Computed values

crystal	symmetry	case	theory	remark	result	experiment
NaSi2N3	Cmc21	-	r²SCAN, of the electrons alone, at long wavelengths	-	n 1.976; Δn 0.071	-
NbAs	I41md	-	r²SCAN	-	plasmonic quality factor −ε_1/ε_2 at 633 nm 0.00; reflectance at 633 nm 51 %; visible light transmittance of a film 10 nm thick 23 %; reflectance difference between polarizations at 633 nm 2 points; avg. imaginary dielectric constant from band-to-band transitions (800–2500 nm) 26.9; ⟨σ_abs⟩/V over the 700–1350 nm band for a small sphere in H₂O 3.9 μm² per μm³	-
Li2Cd2In	P4/mbm	-	r²SCAN, for the best-conducting or the mean polarisation	-	lowest plasmon energy (best-conducting or mean polarization) 9.05 eV	-
CsHgCl3	P4/mbm	-	an optimally tuned hybrid (PBE-based, with a spin-orbit correction)	-	calculated E_g^dir − E_g (optimally tuned hybrid) 0.88 eV	-
PbGeBr2Cl2	Pm	-	r²SCAN, of the electrons alone, at long wavelengths	-	n 2.042; Δn 0.327	-
LaPd2Ga3	P6/mmm	-	r²SCAN+rVV10	-	mean atomic volume 18.1 Å^3/atom	volume 18.29 Å³/atom (diffraction)
CaCd2Sb2	P-3m1	-	r²SCAN+rVV10	-	mean atomic volume 28.4 Å^3/atom	volume 28.44 Å³/atom (diffraction)
SrHf3P4	R-3m	-	r²SCAN	-	mean atomic volume 20.1 Å^3/atom	-
SiHCl	Pnma	-	r²SCAN+rVV10	-	magnetization M 0.00 μB/atom	-
SrBeSiO4	R3	-	r²SCAN, static, by perturbation theory	-	d_powder(ω = 0) 0.90 pm/V; largest zero-frequency second-harmonic coefficient d for co-polarized fields 1.32 pm/V	-
CsSbO3	P21/m	temperature: 300	Boltzmann equation in PET-OMAD, on a structure that the potential relaxed and DFT didn't	-	average phonon thermal conductivity at 300 K from Boltzmann transport with an ML potential 0.77 W m⁻¹ K⁻¹; BTE-calculated κ_latt in the direction of easiest heat flow at 300 K (ML interatomic potential) 1.46 W m⁻¹ K⁻¹; smallest principal value of the MLIP-based BTE lattice thermal conductivity tensor at 300 K 0.29 W m⁻¹ K⁻¹; κ_L anisotropy (max/min) at 300 K from the phonon BTE with an ML potential 4.97; orientation-averaged phonon thermal conductivity at 300 K excluding phonon-isotope scattering (BTE with MLIP force constants) 0.77 W m⁻¹ K⁻¹; avg. phonon linewidth/frequency (300 K, BTE, ML potential) 6.9 %	-
CaPd	Cmcm	-	r²SCAN	-	solar absorptivity of a planar surface 43 %; plasmonic quality factor −ε_1/ε_2 at 800 nm 0.26; reflectance at 800 nm 63 %; visible light transmittance of a film 10 nm thick 40 %; reflectance difference between polarizations at 800 nm 15 points; ω_p,mid/ω_p,max (principal values) 0.83	-
La3Th	Pmmm	-	r²SCAN	-	E_form 0.03 eV/atom	-
LaScN2	R-3m	-	r²SCAN+rVV10	without LO-TO splitting	highest Γ-point phonon frequency 558 cm⁻¹	-
K2LiYF6	Fm-3m	-	HSE06	without LO-TO splitting	highest Γ-point phonon frequency 505 cm⁻¹	-
BaAc2BeO5	I4/mcm	-	GGA-PBEsol	without LO-TO splitting	highest Γ-point phonon frequency 645 cm⁻¹	-
Li2GeWO6	R3	-	r²SCAN+rVV10	-	mean atomic volume 10.1 Å^3/atom	-
NaMn2As2	I4/mmm	-	r²SCAN	-	density 4.72 g/cm³; energy relative to competing phases 44 meV per atom; energy of cohesion 3.20 eV/atom; N(E_F) 0.18 per eV per atom	-
K7AuC58	P2/m	-	r²SCAN	-	calculated band gap 0.00 eV	-
LiTm2AsS2	R3m	temperature: 300	Boltzmann equation in PET-OMat, on a structure that the potential relaxed and DFT didn't	-	wave-like tunneling fraction of κ_L at 300 K from the Boltzmann transport equation with a machine learning potential 2 %; relative contribution of four-phonon processes to the scattering of heat-carrying modes at 300 K, from the Boltzmann transport equation with a machine-learned potential 7 %; thermal-conductivity-weighted median phonon mean free path at 300 K from the BTE with a machine-learning interatomic potential 45.7 nm	-
Heusler MgNi2In	-	-	r²SCAN	-	α²F-weighted log-average phonon energy from r2SCAN 12.7 meV; twice the first moment of the Eliashberg function α²F(ω) 65 meV²	-
PrRh3B2	P6/mmm	-	GGA-PBEsol	-	E_form -0.67 eV/atom	-
Li3B2C4	P-6m2	-	r²SCAN	-	magnetization M 0.00 μB/atom	-
YInGe2O7	C2	-	HSE06	-	calculated smallest valence-to-conduction band separation at the same k-point 4.78 eV; density 5.18 g/cm³; energy relative to competing phases 0 meV per atom	-
Tl2HgSnS4	I-42m	-	r²SCAN+rVV10	-	effective hole mass m_h* along the direction of largest mass 1.59 m0; VB1–VB2 splitting at the VBM 1.20 eV; minimum CB to CB+1 separation ΔE_min around the CBM 1.09 eV; minimum splitting between the top two valence bands near the VBM 0.97 eV	-
Ti4MoSb	P4/mmm	-	r²SCAN	-	E_form -0.21 eV/atom	-
CuAg3Al9	I4mm	-	r²SCAN+rVV10	-	density 5.14 g/cm³; energy relative to competing phases 34 meV per atom; energy of cohesion 3.67 eV/atom; N(E_F) 0.32 per eV per atom	-
YRh3C	Pm-3m	-	r²SCAN	-	solar absorptivity of a planar surface 47 %; plasmonic quality factor −ε_1/ε_2 at 633 nm 0.00; reflectance at 633 nm 51 %; visible light transmittance of a film 10 nm thick 15 %	-
SrPt2Si2	P4/nmm	-	r²SCAN+rVV10, from the optical spectrum	-	Drude plasma frequency 4.93 eV	-
matlockite-type BiOI	-	-	r²SCAN+D4	-	m_e* 0.31 m0	-
PdPtTe2	P-3m1	-	r²SCAN+rVV10	-	E_form -0.29 eV/atom	-
Li2TiS3	C2/c	-	r²SCAN+rVV10	-	magnetization M 0.00 μB/atom	-